Crystal; Symmetry; Case; Theory; Remark; Result; measured
monoclinic CaIn2SiO6; Cc, monoclinic; -3.6% biaxial strain in the (001) plane; DFT (r2SCAN); -; "cell length a 10.39 Å; cell length b 8.800 Å; cell parameter along the c axis 5.669 Å; crystal density 5.239 g cm⁻³; average nearest-neighbour interatomic distance 1.887 Å; shortest O nearest-neighbour distance 1.605 Å"; -
Ti2GaN; P63/mmc; +2.25% uniaxial strain along [0001]; DFT (r2SCAN); -; "cell length a 2.981 Å; cell parameter along the c axis 13.55 Å; crystal density 5.715 g cm⁻³; average nearest-neighbour interatomic distance 2.263 Å; shortest N nearest-neighbour distance 2.082 Å; d_max from N to its first coordination shell 2.082 Å"; "unstrained Ti2GaN (P63/mmc): density = 5.75 g/cm³ (theoretical density from lattice parameters); unstrained Ti2GaN (hexagonal, P63/mmc): a = 3.004 Å"
CuMoO4-III; P-1, triclinic; +1% biaxial strain in the (001) plane; DFT (r2SCAN); -; "cell length a 4.780 Å; cell length b 4.915 Å; cell parameter along the c axis 5.815 Å; crystal density 5.510 g cm⁻³; average nearest-neighbour interatomic distance 1.837 Å; shortest Cu nearest-neighbour distance 1.933 Å"; CuMoO4 (P-1): a = 4.737, b = 4.872, c = 5.864 Å (crystal structure determination, on the paper's own axes)
rhombohedral Ge2O3; R-3, rhombohedral; -; rev-vdW-DF2; -; "cell length a 4.909 Å; cell parameter along the c axis 19.66 Å; crystal density 4.693 g cm⁻³; average nearest-neighbour interatomic distance 1.925 Å"; -
tetragonal Ta5Mn4Ni; P4/mmm, tetragonal; -; DFT (r2SCAN); -; "cell length a 3.052 Å; cell parameter along the c axis 15.24 Å; crystal density 13.84 g cm⁻³; average nearest-neighbour interatomic distance 2.635 Å; shortest Ta nearest-neighbour distance 2.623 Å; d_max from Ta to its first coordination shell 2.657 Å"; -
hexagonal BiF3; P63/mmc, hexagonal; -; hybrid DFT (HSE06); -; "cell length a 4.086 Å; cell parameter along the c axis 7.166 Å; crystal density 8.525 g cm⁻³; average nearest-neighbour interatomic distance 2.349 Å; shortest Bi nearest-neighbour distance 2.345 Å; d_max from Bi to its first coordination shell 2.664 Å"; BiF3 (phase not stated): density = 8.3 g/cm³
monoclinic C18H8N4O2; C2/m, monoclinic; +2% uniaxial strain along [100]; r2SCAN+D3(BJ); -; "cell length a 10.55 Å; cell length b 15.94 Å; cell parameter along the c axis 3.673 Å; crystal density 1.686 g cm⁻³; average nearest-neighbour interatomic distance 1.201 Å; shortest N nearest-neighbour distance 1.310 Å"; C18H8N4O2 (C2/m): a = 10.591, b = 16.035, c = 3.802 Å (296 K, X-ray diffraction, on the paper's own axes)
tetragonal Ba2InBi5; I4mm, tetragonal; -2.4% uniaxial strain along [110]; DFT (PBEsol); -; "cell length a 7.033 Å; cell parameter along the c axis 10.41 Å; crystal density 9.252 g cm⁻³; average nearest-neighbour interatomic distance 3.378 Å; shortest Ba nearest-neighbour distance 3.517 Å; d_max from Ba to its first coordination shell 3.643 Å"; -
orthorhombic SmYCo; Immm, orthorhombic; -; DFT (PBEsol); doubtful; "cell length a 3.676 Å; cell length b 6.825 Å; cell parameter along the c axis 11.68 Å; crystal density 6.762 g cm⁻³; average nearest-neighbour interatomic distance 2.602 Å; shortest Y nearest-neighbour distance 2.754 Å"; -
triclinic WMo2; P-1, triclinic; at 15 GPa; DFT (r2SCAN); -; "cell length a 2.696 Å; cell length b 5.164 Å; cell parameter along the c axis 6.778 Å; crystal density 13.80 g cm⁻³; average nearest-neighbour interatomic distance 2.692 Å; shortest Mo nearest-neighbour distance 2.690 Å"; -
orthorhombic TiSe5; Cmcm, orthorhombic; -1.2% biaxial strain in the (010) plane; r2SCAN+D3(BJ); -; "cell length a 3.520 Å; cell length b 13.46 Å; cell parameter along the c axis 11.99 Å; crystal density 5.179 g cm⁻³; average nearest-neighbour interatomic distance 2.487 Å; shortest Ti nearest-neighbour distance 2.609 Å"; -
InGa6P7; I-4m2; +2% biaxial strain in the (110) plane; hybrid DFT (HSE06); -; "cell length a 3.904 Å; cell parameter along the c axis 39.53 Å; crystal density 4.137 g cm⁻³; average nearest-neighbour interatomic distance 2.399 Å; shortest Ga nearest-neighbour distance 2.383 Å; d_max from Ga to its first coordination shell 2.392 Å"; -